Simulation summary

According to LDA, Pb2Sn6Se5S3 (space group Cm) has an electron effective mass of 0.19 m_e.
According to PBEsol, an Ag substitutional on Au (Ag_Au) in L10 AuCu (space group P4/mmm) (1 in 16) has a density of states within about 0.4 eV of the Fermi level of 0.278 states/eV per atom.
At the r²SCAN level, a Sc substitutional on Zn (Sc_Zn) in kesterite-type Cu2ZnGeS4 (1 in 5) shows a lattice constant a of 5.316 Å, a lattice constant c of 10.68 Å, a mean distance from the doped site to its 4 nearest neighbours of 2.456 Å and a change in volume per atom of 1.785 %.
At the r²SCAN level, the (100) surface of Co2PtNi4 (space group Imm2) (6.3 Å film) shows a surface energy of 2.3 J/m2.
According to rVV10, the (0001) surface of Li2ZnSi (space group P63/mmc) (4.1 Å film) has a work function of 2.3 eV.
At the LDA level, GaAl3As2Sb2 (space group P3m1) (remark: doubtful: it includes the strain energy of another functional's geometry) shows a formation energy of -0.2 eV/atom.
At the HSE12 level, a (110) slab of V3GaC (space group Cmcm) (5.7 Å film) shows a calculated band gap of 0.0 eV.
At the mBEEF level, an As substitutional on Si (As_Si) in ZrPdSi (space group Pnma) (1 in 8) (remark: doubtful: it includes the strain energy of another functional's geometry) shows a substitution energy of -0.2 eV.
According to vdW-DF, a neutral vacancy on the Lu sublattice (V_Lu) (8-fold site) in Lu5Si3 (space group P6_3/mcm) (32-atom cell, Lu-rich) (remark: doubtful: it includes the strain energy of another functional's geometry) has a formation energy of 1.8 eV.
According to AM05, BaSrCd2Hg2 (space group Imm2) (remark: doubtful: it includes the strain energy of another functional's geometry) has a formation energy of -0.4 eV/atom.
At the HSE06 level, a Se substitutional on O (Se_O) in anti-ThCr2Si2-type La2BiO2 (1 in 10) shows a substitution energy of 5.2 eV.
At the HSE06 level, a Zr substitutional on Ti (Zr_Ti) in TiPt7 (space group C2/m) (1 in 4) shows a density of states within about 0.4 eV of the Fermi level of 0.606 states/eV per atom.
At the EAM (force field) level, ZrTiPd (space group I4mm) (remark: doubtful: it relaxed to a cell whose proportions differ from the given one's by over 8%) shows a bulk modulus of 142 GPa.
According to PBEsol, neutral antisite Cu on the Pt sublattice (Cu_Pt) in WPt4Cu3 (space group C2/m) (32-atom cell) (remark: doubtful: it relaxed to a cell whose proportions differ from the given one's by over 8%) has a density of states within about 0.4 eV of the Fermi level of 0.574 states/eV per atom.
According to PBEsol, the (100) surface of Au2Ag3Cu2 (space group Cmmm) (10.2 Å film) has a calculated band gap of 0.0 eV.
At the HSE06 level, a (010) film of WPt3Ni (about 14 Å thick (on the ordered crystal's own axes), with Pd for the outermost Pt) shows a density of states within about 0.2 eV of the Fermi level of 0.545 states/eV per atom.
When SrO (Fm-3m) is measured, a = 5.16 Å (powder, X-ray diffraction). At the r²SCAN level, rock salt SrO shows a lattice constant a of 5.160 Å.
According to HSE06, a neutral vacancy on the In sublattice (V_In) (site 1 of 3) in SrPd6In6 (space group C2/m) (26-atom cell, from the pure elements) (remark: doubtful: it includes the strain energy of another functional's geometry) has a formation energy of 0.2 eV.
At the BLYP level, HfCu4Zn4 (space group I4/mmm) shows a density of states within about 0.4 eV of the Fermi level of 0.359 states/eV per atom.
At the r²SCAN level, Zr3PtRhPdAlIn2 (space group Pm) shows a density of 9.229 g/cm³, a mean distance to the nearest neighbour of 2.677 Å, a lattice constant a of 7.389 Å, a lattice constant b of 3.500 Å, a lattice constant c of 7.470 Å and a β of the conventional cell of 119.5 °.
According to r²SCAN, LiRuO3 (space group P2_1/m) has a formation energy of -1.3 eV/atom.
At the r²SCAN level, Ti5TaSb2 (space group P-4m2) shows a density of states within about 0.4 eV of the Fermi level of 1.296 states/eV per atom.
According to r2SCAN-L, Zr substituting for Ba in rock-salt BaO (space group Fm-3m) (1 in 16) has a substitution energy of 0.2 eV.
At the HSE06 level, a (100) slab of Co4Pt4Ni (space group I4/mmm) (7.9 Å film) shows a calculated band gap of 0.0 eV.